Simulation summary

* antimony(III) fluoride in Ama2: DFT (PBEsol) lattice constant a 7.030 Å, lattice constant b 7.432 Å, lattice constant c 4.981 Å; vs measured: a = 7.26, b = 7.46, c = 4.95 Å (diffraction, on the paper's own axes)
* Cs2W3O9(TeO3) in P63: DFT (r2SCAN) formation energy -2.19 eV/atom
* alpha-quartz-type gallium orthoarsenate in P3121: optB88-vdW volume 13.8 Å³/atom; vs measured: volume 13.61 Å³/atom (173 K, diffraction)
* hcp technetium: MS2 bulk modulus 326 GPa; vs measured: bulk modulus 288 GPa (X-ray diffraction in a diamond anvil cell to 67 GPa)
* platinum(IV) selenide in P-3m1: PBE0 (remark: it relaxed far from the starting structure) calculated band gap 2.17 eV; vs measured: PtSe2 (1T, P-3m1): band gap 0.62 eV (film, bilayer, scanning tunneling spectroscopy)
* orthorhombic perovskite lanthanum gallium oxide: revPBE+D3 electronic permittivity 5.01
* tetragonal lead titanium oxide in P4mm: rev-vdW-DF2 volume 13.0 Å³/atom; vs measured: volume 12.62 Å³/atom (298 K, diffraction)
* T′-neodymium copper oxide in I4/mmm: BEEF-vdW (remark: 4f moments left out) net magnetic moment 0.02 μB/atom
* tetragonal Pb2CsBr5 in I4/mcm: revPBE formation energy -1.16 eV/atom
* zinc-blende aluminium phosphide in F-43m: RPBE isotropic shear modulus 46.8 GPa, isotropic Young's modulus 117 GPa, isotropic Poisson's ratio 0.252, elastic constant C11 122 GPa, elastic constant C12 57.2 GPa, elastic constant C13 57.2 GPa
* GdFeO3 in Pnma: rVV10 isotropic shear modulus 68.1 GPa, isotropic Young's modulus 180 GPa, isotropic Poisson's ratio 0.321, elastic constant C11 251 GPa, elastic constant C12 139 GPa, elastic constant C13 126 GPa
* bixbyite scandium(III) oxide, r2SCAN-optimized structure: evGW0 calculated least direct gap 6.95 eV; vs measured: band gap 6.3 eV
* calcium metatantalate in Pnma: B3LYP electronic permittivity 4.27
* strontium indium oxide in Pnma, r2SCAN-optimized structure: QSGW with the vertex calculated band gap 4.85 eV; vs measured: band gap 3.6 eV (tunnel structure)
* chalcopyrite AgAlS2 in I-42d: r2SCAN+D3 formation energy -0.90 eV/atom
* manganese thiophosphate in C2/m: AM05 (remark: it relaxed far from the starting structure) lattice constant a 5.971 Å, lattice constant b 10.343 Å, lattice constant c 10.590 Å, cell angle β 108.34 degrees; vs measured: a = 6.05, b = 10.52, c = 6.8 Å (monoclinic layered, powder, 300 K, diffraction, on the paper's own axes)